Calculated properties

[r2SCAN meta-GGA] Co5Al (P-62m, hexagonal): V/N = 11.1 Å³ per atom
[r2SCAN meta-GGA] cubic Laves phase LaAl2 (Fd-3m): V/N = 22.4 Å³ per atom
[r2SCAN+rVV10] Cd4ZnTe5 (I-4): V/N = 33.2 Å³ per atom
[r2SCAN meta-GGA] Sc8C4N (C2/m, monoclinic): V/N = 15.9 Å³ per atom
[r2SCAN+rVV10] PaZr2 (P6/mmm): V/N = 24.1 Å³ per atom
[r2SCAN+D4] GeAs2Te4 (R-3m, rhombohedral), nonmagnetic calculation: V/N = 28.1 Å³ per atom
[r2SCAN meta-GGA] K4CrO4 (P-1, triclinic): V/N = 18.3 Å³ per atom
[HSE06 hybrid DFT] LaCuOTe (P4/nmm, tetragonal): V/N = 20.5 Å³ per atom
[r2SCAN meta-GGA] Zn2Ta2O7 (C2/m, monoclinic): V/N = 13.4 Å³ per atom
[r2SCAN meta-GGA] BaAl2Si2 (Pnma, orthorhombic): V/N = 23.4 Å³ per atom [expt.: volume 23.12 Å³/atom (10 K, diffraction)]
[r2SCAN+rVV10] TlNbOBr4 (C2, monoclinic): V/N = 27.0 Å³ per atom
[r2SCAN meta-GGA] Ta12Al8C3S (R32, rhombohedral), nonmagnetic calculation: V/N = 15.2 Å³ per atom
[r2SCAN+U] LiNiFeO4 (C2/c, monoclinic): V/N = 9.8 Å³ per atom
[r2SCAN+rVV10] Sr2Hf7O16 (R-3, rhombohedral): V/N = 12.4 Å³ per atom
[r2SCAN+rVV10] Ca2Zn6Al (P-3m1, trigonal): V/N = 18.2 Å³ per atom
[r2SCAN+rVV10] orthorhombic MgB12C2: V/N = 7.2 Å³ per atom